Calculated properties

Cs2SnI6 (Fm-3m) | DFT-PBE | calculated E_gap: 0.3 eV
Sn2GeSiO8 (No. 5) | DFT-PBE | calculated E_gap: 2.6 eV
IrCo (No. 166), (11-20) slab, thickness t = 5.3 Å | DFT-PBE (remark: not the ground state) | calculated E_gap: 0.0 eV
akimotoite (MgSiO3) (R-3) | PBE+D3(BJ) | calculated E_gap: 6.5 eV [experiment: MgSiO3 (enstatite, Pbca): band gap = 8.8 eV (300 K, normal-incidence specular reflectance)]
CdGeSe2 (No. 160), freestanding sheet, 1L | HSE06@PBE | calculated E_gap: 0.9 eV
MgZnO2, (001) film, about 9 Å thick ({100} on the underlying cubic axes) | HSE06@PBE | calculated E_gap: 2.9 eV
titanium dioxide (TiO2) (No. 154), (10-11) slab, thickness t = 7.8 Å | DFT-HSE06 | calculated E_gap: 5.1 eV [experiment: bulk TiO2 (phase not stated): band gap = 3.2 eV (bulk)]
wurtzite ZnO (P63mc), (11-20) surface, 4.9 Å film | GLLB-SC | calculated E_gap: 3.6 eV [experiment: bulk ZnO (hexagonal, P63mc): band gap = 3.3 eV]
AgZn (No. 166) | PW91 | calculated E_gap: 0.0 eV [experiment: AgZn (phase not stated): band gap = 0 eV (metallic, no gap)]
4H-tin disulfide | PBEsol+D3(BJ)+SOC | calculated E_gap: 1.0 eV [experiment: band gap = 2.22 eV (4-layer polytype, optical absorption)]
CaMgH4 (No. 11), (1 0 0) slab, thickness t = 5.8 Å | HSE06+D3(BJ) | calculated E_gap: 3.9 eV
Ba2Sr2Hf3ZrO12 (No. 99) | DFT-PBEsol | calculated E_gap: 3.5 eV
Ga2SeS (No. 160) | DFT (LDA) | calculated E_gap: 0.9 eV
SrTe2 (No. 205), (0 0 1) slab, thickness t = 4.0 Å | DFT-PBE | calculated E_gap: 1.4 eV
wurtzite zinc sulfide (No. 186) | DFT-PBE | calculated E_gap: 2.3 eV [experiment: band gap = 3.87 eV]
Zn2SSe (No. 26) | DFT-PBE | calculated E_gap: 1.5 eV
Pt2Ni3Cu (No. 10), (0 0 1) slab, thickness t = 12.5 Å | DFT (LDA) | calculated E_gap: 0.0 eV
tetragonal germanium dioxide, (1 0 0) slab, thickness t = 11.2 Å | DFT-PBE | calculated E_gap: 1.8 eV [experiment: bulk GeO2 (rutile, P42/mnm): band gap = 4.6 eV]
α-cristobalite silica, (0 0 1) slab, thickness t = 8.8 Å | DFT-HSE06 | calculated E_gap: 5.3 eV [experiment: bulk SiO2 (quartz, P3121): band gap = 9.0 eV (approximate)]
2H-molybdenum ditelluride (No. 194), freestanding sheet, 3L | vdW-DF-cx | calculated E_gap: 0.8 eV [experiment: MoTe2 (P63/mmc): optical gap = 1.1 eV (nanostructure, 1 layer, absorption spectrum)]
HfTiTaN3 (P3m1) | DFT (LDA) | calculated E_gap: 0.0 eV
GeSn2N4 (No. 11) | HSE06@PBE | calculated E_gap: 1.8 eV
VMoGe4 (No. 11), (0 1 0) slab, thickness t = 6.9 Å | DFT-PBE | calculated E_gap: 0.0 eV
zinc-blende SiGe (No. 216), (1 1 0) slab, film thickness: 9.9 Å, termination: H | PBE0@PBE | calculated E_gap: 2.4 eV [experiment: Si0.5Ge0.5 (alloy, amorphous): optical gap = 1.45 eV (film, hydrogenated a-Si,Ge:H, about 50 at.% Ge, glow discharge, Tauc plot)]
NaAgClBr (No. 160), (11-20) slab, thickness t = 6.1 Å | HSE06@PBE | calculated E_gap: 3.9 eV
InAl2N3 (Pm) | DFT-PBE | calculated E_gap: 1.6 eV
silver thiophosphate (Ag3PS4) (No. 31), (1 0 0) slab, thickness t = 15.1 Å | PBE0@PBE | calculated E_gap: 3.5 eV [experiment: bulk Ag3PS4 (Pmn21): band gap = 2.43 eV (powder, diffuse reflectance)]
W2MoS4Se2 (No. 8), freestanding sheet, 2L | PBE+D3(BJ) | calculated E_gap: 1.1 eV
IrAl, thin (110)-oriented layer, thickness ≈ 11 Å, Zr substituted for the outermost Al | DFT-PBE | calculated E_gap: 0.0 eV
HgGeSb2 (R3m), (11-20) surface, 9.0 Å film | DFT (LDA) | calculated E_gap: 0.0 eV
CsKSnCl6 (No. 216), (1 1 0) slab, thickness t = 3.7 Å | HSE06@PBE | calculated E_gap: 4.3 eV
Mg6SeTe5 (No. 164), (10-10) slab, thickness t = 10.7 Å | PBE0@PBE | calculated E_gap: 1.5 eV